Computed values

Q: What does r²SCAN give for GePN3 (space group P2_1) (temperature: 900)?
A: The c-axis lattice thermal conductivity at 900 K from the Boltzmann transport equation with r2SCAN is 13.89 W/(m·K).

Task: estimate the r2SCAN+rVV10 result for a (110)-oriented surface of ZnBeSe2 (zinc beryllium selenide) (space group I-42d).
Answer: specific surface energy 0.62 J/m2

Q: What does r²SCAN give for a (01-18)-oriented intermetallic Fe4CoAl2 surface (space group R-3m)?
A: The specific surface energy is 2.22 J/m2.

Task: estimate the r²SCAN result for the (01-11) surface of BaCu2SnSe4 (space group P3121).
Answer: specific surface energy 0.45 J/m2

Experiment gives TiSn2O4 (P42/mbc) a band gap of 1.5 eV (powder, surface photovoltage spectroscopy).
Task: estimate the r2SCAN+rVV10 result for TiSn2O4 (space group Pbam) (no spin).
Answer: calculated minimum direct band gap 0.98 eV

Task: estimate the r2SCAN+rVV10 result for intermetallic Cs2Pd3Bi2 (space group C2/m).
Answer: rigidity modulus 11 GPa and modulus of elasticity 30 GPa

Q: What does r²SCAN give for intermetallic Sc4Mg3Co (space group P4/mmm)?
A: The formation enthalpy is -0.12 eV per atom.

Q: What does r2SCANh give for Ba3ZnTiWO9 (space group P3m1)?
A: The calculated minimum direct band gap is 4.29 eV, the calculated band gap with SOC is 4.06 eV, the volumetric mass density is 7.12 g/cm^3 and the signed distance to the hull of all other phases (positive above) is 2 meV/atom.

Q: What does r²SCAN give for Mg2Ga2Se2S3 (space group P-3m1)?
A: The formation enthalpy is -1.18 eV per atom.

Task: estimate the HSE06 with spin-orbit coupling result for TiRuSi (space group Pnma).
Answer: momentum-space separation Δk of the Weyl nodes nearest the Fermi energy from HSE06 0.00 Å⁻¹ and log₁₀ of the HSE06 free-electron density n (cm⁻³) at 300 K 20.1

Measurements on LuAl2 (Fd-3m) find a superconducting temperature of 1.02 K (C15 (Cu2Mg type)).
Task: estimate the isotropic Eliashberg theory in r2SCAN result for MgCu2-type LuAl2.
Answer: r2SCAN-based critical temperature within the isotropic Migdal–Eliashberg formalism 0.0 K

In experiments on LiGaS2 (Pna21), the band gap is 4.15 eV (orthorhombic Pna21, single crystal, optical absorption).
Task: estimate the DD-RSH-CAM with spin-orbit coupling result for LiGaS2 (space group Pna21).
Answer: calculated band-gap energy 5.10 eV

Task: estimate the r²SCAN result for Nb4CN3 (space group R-3m).
Answer: mean atomic volume 10.9 Å³ per atom

Task: estimate the r²SCAN result for the (151) surface of Nb3Rh7 (space group Cmmm).
Answer: E_vac − EF 4.94 eV

Q: What does r2SCAN+D4 give for ScSbS3 (space group P2_1/m)?
A: The κ_lat along the highest-conductivity axis (T = 300 K, r2SCAN+rVV10) is 8.7 W/(m·K).

Q: What does r²SCAN give for intermetallic MgAl2 (space group Fd-3m)?
A: The magnetic moment per atom is 0.00 μ_B/atom.

Task: estimate the r2SCAN+U result for spinel MnCr2O4.
Answer: phonon mean free path at 50% cumulative lattice thermal conductivity at 300 K (BTE, r2SCAN+U) 163.0 nm and r2SCAN+U BTE 4ph share of heat-carrying phonon scattering at T = 300 K 3.5 %

Q: What does r²SCAN give for Li2EuSiTe4 (space group I-42m) (remark: without scattering by spins)?
A: The lattice thermal conductivity along the a axis at 300 K from the Boltzmann transport equation with r2SCAN is 1.21 W/(m·K), the component of the lattice thermal conductivity tensor along b at 300 K (DFT-r2SCAN, BTE) is 1.21 W/(m·K), the c-axis lattice thermal conductivity at 300 K from the Boltzmann transport equation with r2SCAN is 1.00 W/(m·K), the isotopically pure average lattice thermal conductivity at 300 K (r2SCAN, BTE) is 1.17 W/(m·K) and the r2SCAN Boltzmann-transport lattice thermal conductivity κl along the best-conducting direction at 300 K is 1.21 W/(m·K).

Q: What does r²SCAN give for Ag2InAlSe2S2 (space group C2)?
A: The formation enthalpy is -0.69 eV per atom.

Task: estimate the r2SCAN+rVV10, from the optical spectrum result for intermetallic LiSr3In (space group Cmcm).
Answer: Drude plasma frequency 2.39 eV

Task: estimate the HSE06 result for KTiIO6 (space group P312).
Answer: mean atomic volume 15.3 Å³ per atom

Task: estimate the r²SCAN result for MgAlCrO4 (space group Imma).
Answer: largest local moment 2.41 μ_B, saturation magnetisation μ_0M_s 0.00 T and energy gain of the FM state over the most stable alternative spin configuration -23 meV per magnetic atom

Task: estimate the r²SCAN result for a (100)-oriented intermetallic Hf3Al2 surface (space group P4_2/mnm).
Answer: E_vac − EF 3.88 eV

Q: What does AMSET without the carriers' screening of phonons (r2SCAN's bands fitted to HSE06's, with spin-orbit coupling) give for Na2Sr3P4 (sodium strontium phosphide) (space group P2_1/c)?
A: The fraction of hole scattering due to polar phonons in the pure crystal at 600 K is 91 %, the p-type power factor anisotropy at 600 K (AMSET, best-axis peak over worst-axis value at the same doping) is 19.3, the maximum p-type power factor along the best axis at 600 K from AMSET is 4.1 μW/(cm K²), the hole conductivity σp from AMSET (10¹⁹ holes/cm³, 600 K) is 5 S/cm and the AMSET carrier mobility at a p-type doping level of 10¹⁹ cm⁻³ and T = 600 K is 3 cm²/(V s).

Q: What does r2SCAN's bands fitted to HSE06's (with spin-orbit coupling) give for defect chalcopyrite ZnGa2S4?
A: The HSE06 band gap of the underlying bands, including spin–orbit coupling is 3.57 eV.

Q: What does r²SCAN give for TlZn3GaO6 (space group R3m)?
A: The lattice thermal conductivity along the a axis at 300 K from the Boltzmann transport equation with r2SCAN is 19.76 W/(m·K), the component of the lattice thermal conductivity tensor along b at 300 K (DFT-r2SCAN, BTE) is 19.76 W/(m·K), the c-axis lattice thermal conductivity at 300 K from the Boltzmann transport equation with r2SCAN is 10.01 W/(m·K), the Λ at κ_cum/κL = 0.5 (r2SCAN phonon BTE, 300 K) is 96.9 nm, the isotopically pure average lattice thermal conductivity at 300 K (r2SCAN, BTE) is 16.90 W/(m·K) and the Γ_4ph/Γ_total of heat-carrying phonons at 300 K (r2SCAN, BTE) is 7.8 %.

Q: What does r²SCAN give for HgBeS2 (mercury beryllium sulfide) (space group I-42d)?
A: The lattice thermal conductivity along the a axis at 300 K from the Boltzmann transport equation with r2SCAN is 2.15 W/(m·K), the component of the lattice thermal conductivity tensor along b at 300 K (DFT-r2SCAN, BTE) is 2.15 W/(m·K), the c-axis lattice thermal conductivity at 300 K from the Boltzmann transport equation with r2SCAN is 1.80 W/(m·K), the Λ at κ_cum/κL = 0.5 (r2SCAN phonon BTE, 300 K) is 18.9 nm, the isotopically pure average lattice thermal conductivity at 300 K (r2SCAN, BTE) is 2.05 W/(m·K) and the Γ_4ph/Γ_total of heat-carrying phonons at 300 K (r2SCAN, BTE) is 25.3 %.

Q: What does r2SCAN+rVV10 give for LiZrSe2 (lithium zirconium selenide) (space group P-3m1)?
A: The current spin polarisation (positive for majority spin) is 0.00 %, the root-mean-square Fermi speed ⟨v_F²⟩^(1/2) is 5.67 10⁵ m/s, the minimum plasma frequency over all directions is 1.80 eV, the ρλ product is 17.4 10⁻¹⁶ Ω m², the product of bulk resistivity and mean free path along the most favourable axis is 12.5 10⁻¹⁶ Ω m² and the ρ0λ along the worst transport axis is 81.1 10⁻¹⁶ Ω m².

Task: estimate the r²SCAN result for Mg2Co5B4 (space group Fmmm) (remark: the magnetic order is undecided).
Answer: magnetic moment per atom 0.07 μ_B/atom

Experimentally, Zn3WN4 (Pmn21) has a band gap of 4.0 eV (powder, diffuse reflectance).
Task: estimate the HSE06 with spin-orbit coupling result for cation-ordered wurtzite Zn3WN4.
Answer: fraction of the CBM spin texture along a single axis (HSE06) 84 %, HSE06 spin splitting at the conduction band minimum 0.000 meV, HSE06 band gap including spin-orbit coupling 3.87 eV, HSE06 spin splitting at the valence band maximum 0.000 meV, coefficient of the k-linear term in the valence-band-edge spin splitting calculated with HSE06 0.04 eV Å and linear-in-k spin-splitting parameter of the conduction band edge from HSE06 0.07 eV Å

Q: What does G0W0@r2SCAN give for TiWB2 (titanium tungsten boride) (space group Amm2)?
A: The hot-electron lifetime at 2 eV (G0W0) is 12.38 fs, the λ_IMFP of electrons at an energy of 2 eV (G0W0) is 6.6 nm, the λ_IMFP of electrons at an energy of 5 eV (G0W0) is 0.9 nm, the quasihole lifetime at 2 eV from one-shot GW is 15.4 fs and the hot-hole inelastic mean free path λh at 2 eV from one-shot GW is 4.7 nm.

Task: estimate the r2SCANh result for Cu2InBSe4 (space group I-4).
Answer: electronic contribution to the dielectric constant 8.14, min ω_opt(Γ) 60 1/cm and highest zone-centre vibrational frequency including the LO shift 551 1/cm